Calculated properties

crystal  symmetry  functional  cell volume per atom [Å³/atom]  observed
Be2B2O5  No. 33  r2SCAN meta-GGA  7.1  -
LaCu3Al4O12  No. 204  r2SCAN meta-GGA  9.2  -
SrLaFeGeO6  No. 8  r2SCAN+U  11.6  -
KCd2Zn2Sb3  No. 194  r2SCAN+rVV10  29.0  -
NaMnGe2O6  No. 15  r2SCAN meta-GGA  11.6  -
Zr2Pd2In  No. 136  DFT (PBE)  19.6  -
NiRuOF7  No. 12  r2SCAN+U  13.8  -
GaSe  C2/m  HSE06+D3  23.6  GaSe (P63/mmc): volume = 24.24 Å³/atom (diffraction)